Computed values

Formula	Symmetry	observed	Theory	Remark	Result
P4Se4	P21/c	-	r²SCAN+rVV10	-	theoretical energy gap 1.41 eV
monoclinic BiVSb14Te24	#8	-	r²SCAN+rVV10	-	G 19 GPa; Young modulus 46 GPa
cubic Ag2MoO4	-	optical gap 3.38 eV (the highest of five samples, the lowest being 3.30 eV, at an unstated temperature, by diffuse reflectance, on a powder), density 6.179 g/cm³ (spinel (H1_1))	HSE06 hybrid DFT	-	theoretical minimum direct band gap 3.65 eV; density 6.03 g/cm3; formation energy with respect to competing phases -33 meV/atom
kappa-phase Hf9W4B (10-10)	-	-	r2SCAN meta-GGA	-	surface formation energy 2.33 J/m2
orthorhombic LiSCN	#62	-	HSE06 hybrid DFT	-	theoretical minimum direct band gap 4.98 eV
TiGeO4	Cmmm	-	r²SCANh	-	theoretical energy gap 2.64 eV
monoclinic Na2ZnPtO4	#10	-	HSE06 hybrid DFT	-	theoretical energy gap 2.68 eV
monoclinic Ba8Ga8O19	#12	-	HSE06 hybrid DFT	-	total magnetic moment per atom 0.00 μB per atom
tetragonal Zn5In2Te8 (100)	#119	-	r²SCAN+rVV10	-	surface formation energy 0.40 J/m2
TiNiSi-type MnCoGe	-	-	r2SCAN meta-GGA	-	ΔEf -0.22 eV per atom
orthorhombic PrRhSi2 (150)	#63	-	r2SCAN meta-GGA	-	surface formation energy 1.34 J/m2
sphalerite-type CdTe (110)	-	-	RPBE	relaxed again to a volume 9% larger than its try's	RPBE adsorption energy of C 5.67 eV